Calculated properties

Compound  Symmetry  Case  Functional  Remark  Result  lab value
Pt2Se3Te  P3m1, trigonal  -  DFT-LDA  -  density of electronic states g(E) within roughly 0.2 eV on either side of the Fermi level 0.316 states/eV per atom  -
VW2C2N  Amm2, orthorhombic  on the lattice of NbW2C2N  DFT (PBEsol)  -  density of electronic states g(E) within roughly 0.2 eV on either side of the Fermi level 0.152 states/eV per atom; intraband plasma frequency ω_p (isotropic average) 2.059 eV; ρ × λ (directional average) 43.92 10⁻¹⁶ Ω m²  -
Ca2FeCo3Si2P2  C2, monoclinic  -  r2SCAN meta-GGA  -  density of electronic states g(E) within roughly 0.2 eV on either side of the Fermi level 0.415 states/eV per atom  -
RbLiZnF6  P312  -  WC  doubtful: a missing or small moment may come from starting with too little spin, or none  density of electronic states g(E) within roughly 0.2 eV on either side of the Fermi level 1.627 states/eV per atom  -
ScZrO  P4/nmm, tetragonal  -  r2SCAN+rVV10  -  density of electronic states g(E) within roughly 0.2 eV on either side of the Fermi level 0.656 states/eV per atom  -
Ca3Fe2O5  Immm  -  LDA+SOC  -  density of electronic states g(E) within roughly 0.2 eV on either side of the Fermi level 0.476 states/eV per atom; largest on-site spin moment 2.491 μ_B; magnitude of the largest atomic orbital magnetic moment 0.088 μ_B  -
Ru5PdSi4  P4/mmm, tetragonal  on the lattice of Ru5GeSi4  MS2  -  density of electronic states g(E) within roughly 0.2 eV on either side of the Fermi level 0.650 states/eV per atom  -
manganese aluminum boride MAB phase  -  +2% biaxial strain in the (001) plane  DFT-LDA  -  density of electronic states g(E) within roughly 0.2 eV on either side of the Fermi level 0.652 states/eV per atom; near-E_F spin polarization 13.26 %; largest on-site spin moment 0.401 μ_B  unstrained Mn2AlB2 (Cmmm): ordered moment = 0.71 μB (for Mn, 1.6 K, neutron powder diffraction)
PbSi3  P-4m2, tetragonal  -  DFT (PBEsol)  -  density of electronic states g(E) within roughly 0.2 eV on either side of the Fermi level 0.068 states/eV per atom  -
AlHfZn4  P6/mmm, hexagonal  -  HSE06 hybrid DFT  -  density of electronic states g(E) within roughly 0.2 eV on either side of the Fermi level 0.211 states/eV per atom  -
TaMoN2  Pmm2, orthorhombic  -  optPBE-vdW  -  density of electronic states g(E) within roughly 0.2 eV on either side of the Fermi level 0.407 states/eV per atom; mean magnitude of the group velocity on the Fermi surface 4.239 10⁵ m/s; intraband plasma frequency ω_p (isotropic average) 4.537 eV; ρ × λ (directional average) 11.61 10⁻¹⁶ Ω m²  -
Sc2BiAs  R-3m, rhombohedral  -  r2SCAN meta-GGA  -  density of electronic states g(E) within roughly 0.2 eV on either side of the Fermi level 0.187 states/eV per atom; mean magnitude of the group velocity on the Fermi surface 6.099 10⁵ m/s  -
BaCaAgAu2  I-4m2, tetragonal  -  r2SCAN-L  -  density of electronic states g(E) within roughly 0.2 eV on either side of the Fermi level 0.466 states/eV per atom  -
Ge2Si  I4/mcm, tetragonal  -  DFT (PBEsol)  -  density of electronic states g(E) within roughly 0.2 eV on either side of the Fermi level 0.398 states/eV per atom  -
La4SnSe3  I4/mmm, tetragonal  +1.6% uniaxial strain along [100]  SG4  -  density of electronic states g(E) within roughly 0.2 eV on either side of the Fermi level 0.444 states/eV per atom; strain energy 3.547 meV atom⁻¹; applied uniaxial stress (σ > 0 for tension) 2.422 GPa  -
PtB (platinum monoboride)  P-3m1, trigonal  -  DFT-LDA  -  density of electronic states g(E) within roughly 0.2 eV on either side of the Fermi level 0.088 states/eV per atom  -
NbAu2  Cmcm, orthorhombic  -  vdW-DF-C09  -  density of electronic states g(E) within roughly 0.2 eV on either side of the Fermi level 0.563 states/eV per atom  -
MnAu5  P-62m, hexagonal  at 6 GPa  DFT (PBEsol)  -  density of electronic states g(E) within roughly 0.2 eV on either side of the Fermi level 0.432 states/eV per atom; near-E_F spin polarization -30.87 %; largest on-site spin moment 4.013 μ_B  -
NbCdI4  C2/m, monoclinic  on the lattice of VCdI4  vdW-DF2  -  density of electronic states g(E) within roughly 0.2 eV on either side of the Fermi level 1.285 states/eV per atom  -
BaCaZn2Sn2  P-3m1, trigonal  -  DFT-LDA  -  density of electronic states g(E) within roughly 0.2 eV on either side of the Fermi level 0.216 states/eV per atom  -
TiNb2MoN4  Pmm2, orthorhombic  -  HISS  -  density of electronic states g(E) within roughly 0.2 eV on either side of the Fermi level 0.086 states/eV per atom  -
Nb2ZnCl6  C2/m  -  r2SCAN+D3(BJ)  -  density of electronic states g(E) within roughly 0.2 eV on either side of the Fermi level 0.290 states/eV per atom  -
HfTaSi  Ima2  -  r2SCAN meta-GGA  -  density of electronic states g(E) within roughly 0.2 eV on either side of the Fermi level 0.498 states/eV per atom; intraband plasma frequency ω_p (isotropic average) 4.024 eV; ρ × λ (directional average) 14.29 10⁻¹⁶ Ω m²; energy relative to the P4/nmm phase 12.26 meV atom⁻¹  -
MoPt2  Immm, orthorhombic  +0.8% biaxial strain in the (100) plane  HSE06 hybrid DFT  -  density of electronic states g(E) within roughly 0.2 eV on either side of the Fermi level 0.489 states/eV per atom; mean magnitude of the group velocity on the Fermi surface 6.490 10⁵ m/s; strain energy 3.516 meV atom⁻¹; average in-plane stress (tensile positive) 4.689 GPa  -
Ni5GaAs  P4/mmm, tetragonal  -  DFT-LDA  -  density of electronic states g(E) within roughly 0.2 eV on either side of the Fermi level 0.221 states/eV per atom  -
NiCuAl  Imma  on the lattice of TiCuAl  SOGGA  -  density of electronic states g(E) within roughly 0.2 eV on either side of the Fermi level 0.560 states/eV per atom  -
MnRh2Sb  Fm-3m, cubic  on the lattice of MnCo2Sb  DFT (PBEsol)  -  density of electronic states g(E) within roughly 0.2 eV on either side of the Fermi level 0.931 states/eV per atom; mean magnitude of the group velocity on the Fermi surface 2.863 10⁵ m/s; near-E_F spin polarization -41.54 %; largest on-site spin moment 3.563 μ_B  -
Ag  Fm-3m  +3% biaxial strain in the (111) plane, other dimensions held  DFT (PBEsol)  -  density of electronic states g(E) within roughly 0.2 eV on either side of the Fermi level 0.274 states/eV per atom; mean magnitude of the group velocity on the Fermi surface 13.91 10⁵ m/s; intraband plasma frequency ω_p (isotropic average) 8.973 eV; free-carrier plasma energy in the ab plane 8.938 eV; ω_p ∥ c 9.042 eV; ρ × λ (directional average) 8.649 10⁻¹⁶ Ω m²  unstrained Ag (Fm-3m): plasma energy = 9.1 eV (Drude model parameter), plasma energy = 9.17 eV (Drude fit to measured dielectric function), plasma energy = 9.2 eV (Drude fit with constant interband permittivity)
WRu2Ge  P4/mmm, tetragonal  -  vdW-DF3-opt1  -  density of electronic states g(E) within roughly 0.2 eV on either side of the Fermi level 0.690 states/eV per atom; mean magnitude of the group velocity on the Fermi surface 4.834 10⁵ m/s  -
Ta2TiNb3  R-3m  -  mBEEF  -  density of electronic states g(E) within roughly 0.2 eV on either side of the Fermi level 1.023 states/eV per atom  -
BaAs3  C2/m  +1.6% biaxial strain in the (001) plane, other dimensions held  DFT (PBEsol)  -  density of electronic states g(E) within roughly 0.2 eV on either side of the Fermi level 0.111 states/eV per atom; strain energy 4.009 meV atom⁻¹; average in-plane stress (tensile positive) 1.485 GPa  -
CdP2  P63/mmc  -  optB88-vdW  -  density of electronic states g(E) within roughly 0.2 eV on either side of the Fermi level 0.124 states/eV per atom  -